Calculated properties

Cu4HfTe4 (P-43m) was studied in r²SCAN+rVV10, where its E_f equals -0.31 eV/atom.
Within r2SCAN, tetragonal rhenium beryllium silicide Re2BeSi (P4mm) is found to have a calculated bandgap of 0.00 eV.
monoclinic lithium zirconium sulfide Li2Zr5S8 (C2/m) (pH: 7) was studied in a Pourbaix diagram (r²SCAN, with tabulated energies of ions and oxides), where its Pourbaix decomposition energy at pH 7 and 1.23 V equals 5.85 eV/atom, its atomic fraction lost to dissolution or gas evolution at pH 7 and 1.23 V (excluding O and H) equals 67 % and its volume ratio of oxygen-containing solid products to the parent phase at pH 7 and 1.23 V equals 0.6.
Within HSE06+D3, MoSe2 (P63/mmc) is found to have a calculated minimum direct band gap of 2.01 eV, a calculated band gap in the presence of spin-orbit coupling of 1.11 eV, a ρ_calc of 7.47 g/cm3 and a ΔE vs. competing phases of -248 meV atom⁻¹. In the lab, it shows a smallest direct gap of 1.47 eV (single crystal, optical absorption), a band gap of 1.1 eV (indirect) and a density of 6.9 g/cm³.
Within G₀W₀@r²SCAN (with r²SCAN's spin-orbit coupling added), triclinic GaAsP2O8 (P1) is found to have a smallest direct bandgap in single-shot GW (G₀W₀) with spin–orbit effects of 7.39 eV and a calculated ΔE_g (direct minus fundamental, SOC-corrected G0W0) of 0.03 eV.
orthorhombic barium calcium chloride Ba2CaCl6 (Immm) was studied in r²SCAN+rVV10, where its ρ_calc equals 3.28 g/cm3, its ΔE vs. competing phases equals 45 meV atom⁻¹ and its cohesive energy equals 4.53 eV/atom.
Within r²SCAN+rVV10, PbFCl-type DyOCl is found to have a ρ_calc of 7.20 g/cm3 and a ΔE vs. competing phases of -122 meV atom⁻¹.
monoclinic tantalum molybdenum selenide TaMoSe4 (Pm) was studied in r²SCAN+rVV10, where its net spin moment equals 0.00 μB/atom.
trigonal cobalt nickel beryllium silicide CoNiBeSi2 (P3m1) was studied in PBEsol, where its smallest principal value of the phonon-limited resistivity tensor at room temperature equals 6.32 micro-ohm cm, its ratio of the largest to the smallest principal resistivity equals 1.54, its phonon-limited electrical resistivity at 77 K from the Ziman formula equals 0.49 micro-ohm cm, its temperature coefficient of resistivity (TCR) due to electron-phonon scattering at room temperature equals 0.438 % per K, its Drude relaxation time at room temperature equals 28.4 fs and its Drude plasma frequency ω_p from PBEsol equals 4.91 eV.
Within anisotropic Eliashberg theory in r²SCAN, hexagonal lithium magnesium boride Li3MgB4 (P-6m2) is found to have a Tc within anisotropic Migdal-Eliashberg theory at the r2SCAN level of 41.2 K.
hexagonal barium thorium nitride BaThN2 (P63/mmc) was studied in r2SCAN, where its bulk modulus B_0 equals 114 GPa.
orthorhombic SnBrF (Pnma) was studied in HSE06, where its calculated bandgap equals 3.32 eV.
Within r²SCAN+rVV10, orthorhombic tantalum nickel telluride Ta2NiTe5 (Cmcm) is found to have a ρ_calc of 8.18 g/cm3, a ΔE vs. competing phases of -2 meV atom⁻¹, a cohesive energy of 4.67 eV/atom and a D(E_F) of 0.22 per eV per atom.
cubic ordered TaW0.5Mo0.5 (Fm-3m) was studied in r2SCAN, where its phonon-limited resistivity at room temperature along the most conductive direction (r2SCAN) equals 6.27 micro-ohm cm, its r2SCAN electrical resistivity anisotropy ratio (max/min) equals 1, its ρ_ph(77 K) from Ziman's formula with r2SCAN equals 0.86 micro-ohm cm, its temperature coefficient of the phonon-limited resistivity at room temperature in r2SCAN equals 0.368 % per K, its r2SCAN Drude scattering time τ at room temperature equals 12.3 fs and its Drude plasma frequency calculated with r2SCAN equals 7.96 eV.
hexagonal thorium ruthenium antimonide ThRuSb (P-62m) was studied in PBEsol, where its resistivity of a square wire of width 8 nm at room temperature equals 122.3 micro-ohm cm.
monoclinic lithium cadmium oxide Li5CdO3 (P2/m) was studied in HSE06, where its calculated bandgap equals 1.25 eV.